Computed values

Compound & Symmetry & Case & observed & Functional & Result \\
\hline
cubic RhRu$_7$ & #225 & - & - & r2SCAN & resistivity at 300 K 9 μΩ cm \\
D0a Ni$_3$Nb & - & (010)-plane biaxial strain: +0.8% & unstrained Ni3Nb (Pmmn): volume = 12.32 Å³/atom (diffraction) & PET-OMat-S (machine-learned potential) & volume 12 Å³ per atom \\